PET-MAD-S 1.6 (machine-learned potential) run on Ti2WAl9 (space group P4/mmm), neutral Al vacancy (site 4 of 4), 24-atom cell, from the pure elements finished: formation energy E_f = 1.34 eV
DFT (PBEsol) run on Au4AsP5 (space group Cm, #8) finished: average volume per atom = 19.0 Å³ per atom
PET-MAD-S 1.6 (machine-learned potential) run on Au2SiP2 (space group Cmcm, #63) finished: ω_max(Γ) of the simulation cell = 540.8 cm-1
DFT (PBE) run on NiPd, slab model of the (110) surface, ~8 Å thick ({100} of the parent cubic lattice) finished: vacuum work function = 4.74 eV
DFT (PBEsol) run on GeSi2N4 (space group Cc, #9) finished: unit cell dimension a = 6.560 Å, unit-cell parameter b = 9.364 Å, c = 5.705 Å, angle between the a and c axes of the conventional cell = 125.0 °
DFT (PBEsol) run on Ti2SiGe (space group P-6m2, #187) finished: E_form = -0.44 eV per atom
vdW-DF2 run on KCaCO3F (space group P-6m2), (11-20) surface, 7.7 Å film finished: E_vac − E_VBM = 5.89 eV
SevenNet-0 (machine-learned potential) run on A-type Sc2O3 (10-11), 10.3 Å thin film finished: surface energy = 1.45 J/m^2
revPBE run on VWN2 (space group Pmm2, #25) (remark: doubtful: it includes the strain energy of another functional's geometry) finished: E_form = -0.52 eV per atom
HSEsol run on FePTe3, sheet finished: calculated band gap E_g = 1.13 eV
GFN1-xTB (tight binding) run on 6H-SiC (space group P63mc, #186), gallium substitutional on silicon (GaSi) (site 1 of 3), 1 out of 24 finished: calculated largest gap near E_F = 2.105 eV, calculated energy separation between the highest filled and lowest empty states = 0.000 eV; vs experimental value: undoped SiC (6H, P63mc): band gap 2.9 eV
DFT-LDA run on SnCSi (space group P3m1, #156), indium substitutional on tin (InSn) (4-fold site), 1 out of 8 (remark: doubtful: it includes the strain energy of another functional's geometry) finished: substitutional energy = 0.13 eV
PET-OMat-S (machine-learned potential) run on NiAs2 (space group Fm-3m) finished: Hill shear modulus = 32.24 GPa, isotropic Young's modulus in the Voigt–Reuss–Hill (VRH) scheme = 88.74 GPa, elastic stiffness c11 = 180.8 GPa, elastic stiffness c12 = 89.03 GPa, elastic stiffness c44 = 25.38 GPa, Poisson's ratio (Hill) = 0.376
DFT (PBE) run on LaSb2 (110) (space group Cmce, #64), 4.5 Å thin film (remark: doubtful) finished: electronic density of states near the Fermi level (within about 0.2 eV) = 0.260 states/eV per atom
DFT (PBEsol) run on AgInS2 (space group Pna21, #33) finished: average volume per atom = 23.9 Å³ per atom; vs experimental value: volume 24.22 Å³/atom (diffraction)
MACE-MPA-0 (machine-learned potential) run on NiPS3 (space group C2/m, #12) (remark: not the ground state; doubtful: it includes the strain energy of another functional's geometry) finished: E_form = -0.18 eV per atom